Simulation summary

VCoO4 (Cmmm, orthorhombic) by DFT (PBEsol) → computed band-gap energy 0.00 eV
BiAgBa (P63/mmc, hexagonal) by optB86b-vdW → computed band-gap energy 0.00 eV
Zr3HfO8 (P-4m2) by HSE06@PBE → computed band-gap energy 6.17 eV
TiTa2C3 (P-3m1, trigonal), uniaxially strained by -2.4% along [0001] by DFT (PBE) → computed band-gap energy 0.00 eV
KInTe2 (I4/mcm) by HSE06@PBE → computed band-gap energy 1.66 eV
ZnMgSSe (R3m, rhombohedral) by revPBE → computed band-gap energy 0.63 eV
SnSeTe (P63mc, hexagonal), with the lattice vectors of MoSeTe by rev-vdW-DF2 → computed band-gap energy 0.00 eV
CoMoS2Se2, sheet, -3% uniaxial strain in its plane, at right angles to a shortest lattice vector by DFT (PBE) → computed band-gap energy 0.00 eV
Ga3SbN4 (Amm2) by revTPSS → computed band-gap energy 0.00 eV
Mg3Sr (P63/mmc, hexagonal), (0001) biaxial strain, ε = +2.25% by DFT (r2SCAN) → computed band-gap energy 0.00 eV
Sn2CTe6 (C222) by SCAN → computed band-gap energy 0.00 eV
ordered Ga0.5Al0.5Sb (P3m1, trigonal) by rSCAN → computed band-gap energy 0.35 eV
GaLu2P3 (P-6m2, hexagonal) by DFT (PBE) → computed band-gap energy 0.00 eV
magnesium metagermanate (R32, rhombohedral), (11-20) in-plane biaxial strain of +1.6%, no out-of-plane cell relaxation by PBE+D3 → computed band-gap energy 2.70 eV; vs measured: unstrained MgGeO3 (Pbca): optical gap 5.68 eV (polycrystal, 295 K, diffuse reflectance)
ordered W0.5Mo0.5S2 (P-6m2, hexagonal) by PBE+D3(BJ) → computed band-gap energy 0.82 eV; vs measured: W0.5Mo0.5S2 (alloy, P63/mmc): band gap 1.4 eV (photoluminescence at ambient conditions)
geikielite (magnesium titanate) by hybrid DFT (HSE06) → computed band-gap energy 5.31 eV; vs measured: band gap 3.7 eV (298 K)
GeTiO4 (Pmn21, orthorhombic), with the lattice vectors of GeSiO4 by DFT (LDA) → computed band-gap energy 2.28 eV
Pt3PdGeSi3 (Pm), -1.5% biaxial strain in the (100) plane by revTPSS → computed band-gap energy 0.00 eV
Co2MoB4 (Immm, orthorhombic) by vdW-DF-cx → computed band-gap energy 0.00 eV
MoWTaN3 (P3m1, trigonal), (0001) biaxial strain, ε = -1% by DFT (r2SCAN) → computed band-gap energy 0.00 eV
Al2InScO6 (R3, rhombohedral), (11-20) biaxial strain, ε = +2% by DFT (PBE) → computed band-gap energy 3.49 eV
Ti2CaSrO6 (I-42m, tetragonal), +1.5% shear, axes [100] and [001] by B3LYP → computed band-gap energy 4.12 eV
tetragonal copper(I) iodide, uniaxially strained by +1% along [110] by PBE0 → computed band-gap energy 3.46 eV; vs measured: unstrained CuI (γ, F-43m): band gap 3.1 eV (direct)
silica (P3221, trigonal), at a pressure of 9 GPa by HSE03 → computed band-gap energy 7.83 eV; vs measured: SiO2 (quartz, P3121) at ambient pressure: band gap 9.0 eV (approximate)
lanthanum copper oxyselenide (P4/nmm, tetragonal), uniaxially strained by +2% along [100] by DFT (PBEsol) → computed band-gap energy 1.37 eV; vs measured: unstrained LaCuOSe (P4/nmm): band gap 2.82 eV
IrNiGeSi (Pmn21) by DFT (LDA) → computed band-gap energy 0.00 eV
In2GaPSb2 (C2/m) by DFT (PBE) → computed band-gap energy 0.00 eV
InPO4 (P3121), +4.5% shear strain between [1-100] and [11-20] by rev-vdW-DF2 → computed band-gap energy 3.12 eV; vs measured: unstrained InPO4 (orthorhombic, Cmcm): band gap 4.5 eV
TiVN2 (Pmm2) by DFT (PBEsol) → computed band-gap energy 0.00 eV
VSeS (P-6m2, hexagonal) by DFT (r2SCAN) → computed band-gap energy 0.00 eV
ordered Sn0.5Si0.5O2 (Cmmm, orthorhombic), (010) biaxial strain, ε = +1% by HSE06@PBE → computed band-gap energy 3.77 eV
NaAlAsI (Fmmm), -1% biaxial strain in the (010) plane by HSE06@PBE → computed band-gap energy 1.91 eV